First-principles data

formula & space group & case & expt. & functional & remark & volume [Å³ per atom] \\
\hline
ScHO2 & Cmc21 & at 6 GPa & - & r2SCAN+D3(BJ) & - & 10 \\
CsCl-type rhodium aluminide & - & - & - & DFT (r2SCAN) & - & 13 \\
Ga3AlP4 & Cm & +1.5% biaxial strain in the (001) plane & - & DFT (PBE) & - & 21 \\
alpha-tungsten & - & - & volume 15.85 Å³/atom (diffraction) & DFT (r2SCAN) & - & 16 \\
CoNiTi₂O₆ & R3 & under uniaxial strain of +3.6% in the [0001] direction & - & PET-OMat-S (machine-learned potential) & not the ground state & 11 \\
HgCd₃S₄ & Cm & - & - & Stillinger-Weber (force field) & - & 25 \\
TaMo3S8 & P-6m2 & - & - & GFN1-xTB (tight binding) & doubtful: it relaxed to a cell whose proportions differ from the given one's by over 8% & 18 \\
zinc metastannate (ZnSnO₃) & R32 & pressure: 7.5 GPa & - & MACE-MPA-0 (machine-learned potential) & - & 11 \\
Ti₃W₃Ir₂ & Pmm2 & - & - & DFT (PBEsol) & - & 15 \\
NbW₂Si₆ & C222 & - & - & MACE-MPA-0 (machine-learned potential) & - & 14 \\
Cd3V2O7 & Cmc21 & - & - & PBE+U & - & 12 \\
Sc2AlN3 & I4/mmm & -2.4% biaxial strain in the (110) plane & - & DFT (LDA) & - & 10 \\
MnFePd3Co3 & Amm2 & - & - & DFT (PBEsol) & - & 13 \\
Gd2IrGa3 & P63/mmc & - & - & PBE+U & - & 19 \\
terbium cobaltite (TbCoO₃) & Pnma & - & volume 10.42 Å³/atom (diffraction) & PBE+U & - & 11 \\
MgZnO₂ & P3m1 & under uniaxial strain of +1.6% in the [0001] direction & - & MACE-MPA-0 (machine-learned potential) & - & 12 \\
Nb₂W₂Mo & I4/mmm & - & - & DFT (PBE) & - & 17 \\
TiO2 & Pnma & - & TiO2 (P42/mnm): volume 10.39 Å³/atom (300 K, diffraction) & DFT (PBE) & - & 17 \\
Tl₂VO₃ & Pnma & - & - & PBE+U & - & 21 \\
NbGaBi & Cc & - & - & PET-OMat-S (machine-learned potential) & - & 22 \\
rock salt niobium carbide & Fm3̄m & pressure: 4.5 GPa & NbC (Fm-3m) at ambient pressure: volume 11.16 Å³/atom (diffraction) & CHGNet 0.3.0 (machine-learned potential) & - & 11 \\
sodium bismuth sulfide (NaBiS₂) & R3̄m & biaxially strained by +1.5% in the (0001) plane & - & MACE-MPA-0 (machine-learned potential) & - & 25 \\
alpha-cristobalite germanium dioxide & - & - & GeO2 (P42/mnm): volume 9.26 Å³/atom (diffraction) & MACE-MPA-0 (machine-learned potential) & - & 16 \\
ScInN2 & Pm & - & - & DFT (PBEsol) & - & 12 \\